{"compound": "KF (potassium fluoride)", "space_group": "No. 225", "system": "(001) slab, 5.3 Å thick layer", "method": "HSE06@PBE", "calculated lowest direct bandgap [eV]": 7.060, "measured": "bulk KF (Fm-3m): optical gap = 9.8 eV (lowest absorption peak)"}
{"compound": "TaWS2Se2", "space_group": "P-6m2", "system": "neutral S-on-Se antisite, 24-atom cell", "method": "PBEsol", "average DOS within approximately ±0.4 eV of the Fermi level [states/eV per atom]": 0.354}
{"compound": "ferrite (iron)", "system": "(001) slab, 21.3 Å thick layer", "method": "PBE", "surface energy [J/m2]": 2.49, "measured": "Fe (Im-3m): mean surface energy = 2.1 J/m² (generally measured just below the melting point)"}
{"compound": "AlSc2N3", "space_group": "C2/m", "method": "PET-OMat-S (machine-learned potential)", "formation enthalpy [eV per atom]": -1.63}
{"compound": "ScBi2AlO6", "space_group": "R3", "method": "PBEsol", "static relative permittivity": 45.0}
{"compound": "Ba3HfO5", "space_group": "No. 140", "method": "PBE", "volume [Å^3/atom]": 19.4}
{"compound": "MoP", "space_group": "P-6m2", "system": "(11-20) surface, 11.3 Å film", "method": "PBE", "average nearest-neighbor distance ⟨d_NN⟩ [angstrom]": 2.430, "height difference between the highest and lowest nuclei in the film [angstrom]": 10.02, "minimum interatomic distance [angstrom]": 2.378}
{"compound": "Al4SbAs2P", "space_group": "P-42m", "method": "PBE", "remark": "doubtful", "static relative permittivity": 12.2}